First-principles data

* monoclinic MnPd4Pt (C2/m, monoclinic): PBEsol (remark: not the ground state) ΔH_mix relative to MnPt5 (C2/m) and MnPd5 (C2/m) -16.33 meV atom⁻¹, ν (Hill average) 0.353, longitudinal wave velocity of the polycrystalline aggregate 4.715 km s⁻¹, S-wave velocity of the polycrystalline material 2.249 km s⁻¹, Debye temperature from elastic wave velocities 309.0 K
* monoclinic VTeI (P21/m, monoclinic), nanosheet, 1 layer: MVS electron affinity (EA) 4.77 eV
* rhombohedral BaPd2Ge (R-3m, rhombohedral), (11-20)-oriented surface, 6.5 Å film: r²SCAN WF 3.04 eV
* Cd3Zn2Se2Te3 (Imm2), (010) surface, 8.7 Å film: HSE06 theoretical band gap 2.00 eV
* CePd2Al3In5 (Cm): rVV10 (remark: doubtful: it includes the strain energy of another functional's geometry) ΔH_mix relative to CePd2Al8 (C2/m) and CePd2In8 (C2/m) 47.78 meV atom⁻¹
* orthorhombic Ag4Au2Cu (Immm, orthorhombic): r²SCAN (remark: doubtful: the cell and its end members may not have kept one structure) ΔH_mix relative to Ag6Cu (Immm) and Au6Cu (Immm) -36.44 meV atom⁻¹
* LiGaS2 (I-42d): PET-MAD-S 1.6 (machine-learned potential) modulus of rigidity (Hill average) 23.54 GPa, aggregate Young's modulus Y (VRH) 60.43 GPa, elastic constant C11 66.29 GPa, elastic constant C12 30.52 GPa, elastic constant C13 39.88 GPa, elastic constant C33 66.47 GPa
* rhombohedral Zr2Nb3Fe (R-3m, rhombohedral): BEEF-vdW DOS near EF (about ±0.4 eV) 0.949 states/eV per atom
* monoclinic Ta2Nb6AsP7 (Pm, monoclinic), neutral missing Nb atom (v_Nb) (site 6 of 6), 32-atom cell, from the pure elements: optB88-vdW (remark: doubtful: it includes the strain energy of another functional's geometry) formation energy 4.02 eV
* rhombohedral Pt3NiSe8 (R-3m, rhombohedral), Br substituting for Se (Br_Se) (next to 3 Pt), 1 in 32: HISS DOS near EF (about ±0.4 eV) 0.167 states/eV per atom
* hexagonal Sc5Sn3 (P63/mcm, hexagonal), Ge substituting for Sn (Ge_Sn), 8.33% Ge: PBEsol DOS near EF (about ±0.4 eV) 0.761 states/eV per atom
* tetragonal K2MnI5 (I4mm, tetragonal), (100)-oriented surface, 12.5 Å film: vdW-DF valence band maximum below the vacuum level 5.83 eV
* Hf2Ti3Ge4 (P21/c), (010) surface, 6.8 Å film: HISS theoretical band gap 0.00 eV
* Tl2HgSe2 (P21/c), neutral Se-on-Hg antisite, 30-atom cell, from the pure elements: GAM (remark: doubtful: it includes the strain energy of another functional's geometry) formation energy 0.98 eV
* Ag2CdGeS4 (Pmn21): r²SCAN-L theoretical largest energy gap near the Fermi level 0.917 eV, theoretical HOMO-LUMO gap 0.917 eV [experimental value: Ag2CdGeS4 (orthorhombic, Pna2_1, Pna21): band gap 2.32 eV]
* tetragonal NbFeNiGa (I-4m2, tetragonal), Zn substituting for Fe (Zn_Fe), 1 in 8: MVS DOS near EF (about ±0.4 eV) 0.722 states/eV per atom, spin polarization around the Fermi energy -34.43 %, net spin magnetization integrated over the cell 13.36 μ_B
* ZrNbCo4 (F-43m), Sc substituting for Zr, 1 in 4: r²SCAN ΔE_sub -0.07 eV
* tetragonal La2IrPt3Si4 (P-4m2, tetragonal): r²SCAN lattice parameter a 4.225 Å, cell length c 10.09 Å
* orthorhombic Ta2Ni3Rh (Amm2, orthorhombic): r²SCAN (remark: doubtful: the cell and its end members may not have kept one structure) ΔH_mix relative to TaRh2 (Immm) and TaNi2 (Immm) -11.09 meV atom⁻¹
* tetragonal Pd9CuIn2 (P4/mmm, tetragonal): MN15-L DOS near EF (about ±0.4 eV) 0.716 states/eV per atom
* trigonal CsLiTiF6 (P312, trigonal): HSE06 theoretical band gap 7.06 eV
* Hf3ZrCN2 (R3m), P substituting for N (next to 6 Hf), 1 in 8: PBEsol ΔE_sub 2.52 eV
* rhombohedral Mg2Zn3STe4 (R3m, rhombohedral), (11-20)-oriented surface, 6.4 Å film: PET-OMat-S+D3(BJ) (machine-learned potential) surface energy 0.49 J/m2
* cubic MnFeAs (F-43m, cubic): PET-OMat-S (machine-learned potential) V/N 13.6 Å3/atom [experimental value: MnFeAs (P4/nmm): volume 14.00 Å³/atom (diffraction)]
* TlCdAsBr6 (P312), (11-20) surface, 3.5 Å film: HISS+SOC theoretical smallest direct gap 3.033 eV
* orthorhombic ZrAg4 (Immm, orthorhombic), (001)-oriented surface, 14.5 Å film: vdW-DF-cx DOS near EF (about ±0.2 eV) 0.478 states/eV per atom
* La3Co2Sn7 (P2/m), Pt substituting for Co, 1 in 4: PBEsol lattice parameter a 4.607 Å, unit-cell edge length b 4.577 Å, cell length c 13.96 Å, mean dopant-site bond length (CN = 5) 2.635 Å, volume change per atom 1.527 %
* tetragonal Rb2MgCdF6 (P4/mmm, tetragonal), neutral missing Rb atom (v_Rb), 40-atom cell, from the pure elements: HSE06 (remark: doubtful: it includes the strain energy of another functional's geometry) formation energy 7.17 eV
* tetragonal PdZn3 (I4/mmm, tetragonal), (100)-oriented surface, 7.4 Å film: LDA WF 4.70 eV
* hexagonal MgAlB4 (P6/mmm, hexagonal): r²SCAN lattice parameter a 3.030 Å, cell length c 6.699 Å [experimental value: a = 3.052, c = 6.711 Å (powder XRD)]
* monoclinic V5Se2S2 (C2/m, monoclinic), (001)-oriented surface, 19.3 Å film: r²SCAN WF 3.72 eV
* monoclinic Mg2Cd3S3Te2 (Cm, monoclinic), As substituting for S (As_S) (site 2 of 3), 1 in 9: r²SCAN lattice parameter a 7.418 Å, unit-cell edge length b 4.283 Å, cell length c 17.99 Å, mean dopant-site bond length (CN = 4) 2.575 Å, volume change per atom 0.353 %